Calculations on a Sc-on-Ca substitution (site 2 of 2) in Ca2N4SnZr (P2/m) (1 in 8) with r2SCAN yield a theoretical largest Eg near the Fermi energy of 1.419 eV and a theoretical energy gap between occupied and unoccupied states of 0.000 eV.
Calculations on S substituting for Cl in LiAgCl2 (I-42d) (1 in 16) with HSE06 yield a theoretical largest Eg near the Fermi energy of 2.266 eV, a theoretical energy gap between occupied and unoccupied states of 1.545 eV, a total magnetization of the cell of 1 μB and a largest local spin magnetic moment μ_spin of 0.465 μB.
With r2SCAN, we obtain for a S-on-O substitution in Br4FrNbO (C2) (1 in 5) a theoretical largest Eg near the Fermi energy of 1.920 eV and a theoretical energy gap between occupied and unoccupied states of 1.920 eV.
Calculations on Ba2O7Ta2 (Cmcm) with N12-SX yield a theoretical largest Eg near the Fermi energy of 4.551 eV and a theoretical energy gap between occupied and unoccupied states of 4.551 eV.
With HSE06, we obtain for a Si-on-Al substitution (site 2 of 2) in Al4GeO10Ti (Amm2) (8.33% Si) a theoretical largest Eg near the Fermi energy of 3.928 eV, a theoretical energy gap between occupied and unoccupied states of 0.974 eV, a total magnetization of the cell of 1 μB and a largest local spin magnetic moment μ_spin of 0.821 μB.
Calculations on a neutral interstitial Cu atom in F6KRbTe (P3) (27-atom cell) with HSE06 (remark: doubtful) yield a theoretical largest Eg near the Fermi energy of 2.776 eV.
Calculations on a Ga-on-Zn substitution in As4BeSi2Zn (I-4) (1 in 4) with r2SCAN yield a theoretical largest Eg near the Fermi energy of 1.385 eV and a theoretical energy gap between occupied and unoccupied states of 0.000 eV.
Experiment gives undoped Cu2SiS3 (Cc) a band gap of 2.56 eV (powder). Calculations on Mo substituting for Si in monoclinic Cu2SiS3 (Cc) (1 in 6) with r2SCAN yield a theoretical largest Eg near the Fermi energy of 0.755 eV and a theoretical energy gap between occupied and unoccupied states of 0.755 eV.